Calculated properties

[HSE06@PBE] orthorhombic germanium monosulfide: calculated E_g^dir = 1.815 eV; vs observed: smallest direct gap 1.59 eV (single crystal, 295 K, photoreflectance)
[hybrid DFT (HSE06)] Ag1 Cl4 In1 in C2/m: calculated E_g^dir = 3.332 eV
[hybrid DFT (HSE06)] CuAu-ordered GaAlAs2 in P-4m2: calculated E_g^dir = 1.696 eV
[DFT-LDA] In2 N5 Sc2 Y1 in Imm2, under biaxial strain of +1% in the (001) plane: calculated E_g^dir = 0.978 eV
[AM05] brannerite-type cadmium metavanadate, (010) plane strained biaxially by +3%, remaining dimensions unchanged: calculated E_g^dir = 2.361 eV
[PBE0] Si9 Sn1 in I-4m2, ε_[001] = -1%, uniaxial: calculated E_g^dir = 1.444 eV
[HSE06@PBE] Ba2 O3 in I4_1md: calculated E_g^dir = 4.996 eV
[HSE06@PBE] Ba1 O6 Sr1 Zr2 in P4/mmm, under biaxial strain of -2.4% in the (110) plane: calculated E_g^dir = 5.240 eV
[WC] B2Al2N3P in Pm: calculated E_g^dir = 1.557 eV
[HSE06@PBE] HfO2 in P42/nmc, -1% uniaxial strain along [001]: calculated E_g^dir = 6.546 eV; vs observed: unstrained HfO2 (monoclinic, P21/c): smallest direct gap 5.61 eV (powder, 300 K, diffuse reflectance)
[rev-vdW-DF2] Ge1 O6 Si2 in C2, under biaxial strain of +2.4% in the (001) plane: calculated E_g^dir = 4.903 eV
[RPBE] I1 In1 Te1, atomically thin sheet: calculated E_g^dir = 1.952 eV
[GLLB-SC] O2 Pb1 Se1 Zr1 in P4mm, (100) plane strained biaxially by +2%, remaining dimensions unchanged: calculated E_g^dir = 3.845 eV
[hybrid DFT (HSE06)] Ge1 Si1 in P3m1: calculated E_g^dir = 1.648 eV
[GW (G₀W₀@PBE)] rock-salt BaSe in Fm-3m: calculated E_g^dir = 3.435 eV; vs observed: smallest direct gap 3.66 eV (NaCl type, single crystal, 2 K, direct gap at X point)
[DFT-LDA] La1 Li1 O12 Pb2 Ti4 in I4/mmm: calculated E_g^dir = 1.944 eV
[B3PW91] 1T-HfSe2 in P-3m1, +1.5% shear strain between [11-20] and [0001]: calculated E_g^dir = 2.559 eV; vs observed: unstrained HfSe2 (1T, P-3m1): smallest direct gap 2.02 eV (reflectivity)
[GW (G₀W₀@LDA)] layered hexagonal aluminum nitride in P6_3/mmc: calculated E_g^dir = 4.981 eV; vs observed: AlN (F-43m): smallest direct gap 5.93 eV (film, spectroscopic ellipsometry)
[hybrid DFT (HSE06)] Al1 In1 N2 in R-3m: calculated E_g^dir = 3.579 eV; vs observed: Al0.5In0.5N (alloy, wurtzite, P63mc): optical gap 2.56 eV (film, sputtered on sapphire, degenerate n-type 10^20-10^21 cm-3, Burstein-Moss shifted)
[PBE0] Pb2ZrTiO6 in P4mm: calculated E_g^dir = 4.737 eV
[PBE0@PBE] Bi1 N4 Nb1 Zn2 in Pm, under biaxial strain of +1.5% in the (010) plane: calculated E_g^dir = 2.612 eV
[GW (G₀W₀@PBE)] GaNbO4 in Cmmm: calculated E_g^dir = 2.769 eV
[DFT (PBE)] beta-NaFeO2-type magnesium silicon nitride: calculated E_g^dir = 4.531 eV; vs observed: MgSiN2 (Pna21): smallest direct gap 6.35 eV (film, optical transmittance)
[rev-vdW-DF2] Ge2 S1 Se1 in Pmn2_1, (010) plane strained biaxially by +2.4%, remaining dimensions unchanged: calculated E_g^dir = 1.126 eV; vs observed: unstrained Ge2 S1 Se1 (alloy, Pnma): smallest direct gap 1.38 eV (polarised absorption and photoreflectance)
[DFT (PBE)] Al1 N2 Sc1 in I4_1/amd: calculated E_g^dir = 1.085 eV
[PBE0@PBE] As4 Mg2 Si1 Sn1 in C2: calculated E_g^dir = 2.077 eV
[GW (G₀W₀@PBE)] cubic barium titanate: calculated E_g^dir = 3.167 eV; vs observed: band gap 3.41 eV (thermal gap from high-temperature equilibrium conductivity (above 600 C), conductivity minimum vs PO2)
[hybrid DFT (HSE06)] Ge4SSeTe2 in P2/m: calculated E_g^dir = 0.496 eV
[DFT (PBE)] Ga1 In2 N6 Sc3 in P3m1: calculated E_g^dir = 1.160 eV
[HSE06@PBE] Ge1 O4 Sn2 Zn1 in Cm, under biaxial strain of +2.4% in the (100) plane: calculated E_g^dir = 2.517 eV
[DFT (PBE)] Cl1 O4 Rb1 in F-43m, under biaxial strain of -1.2% in the (001) plane: calculated E_g^dir = 5.221 eV
[DFT (r2SCAN)] Cd2Hg2Se3Te in Pm, +6.75% shear strain between [100] and [001] (remark: doubtful: the gap is so narrow that the bands may be crossed or inverted): calculated E_g^dir = 0.079 eV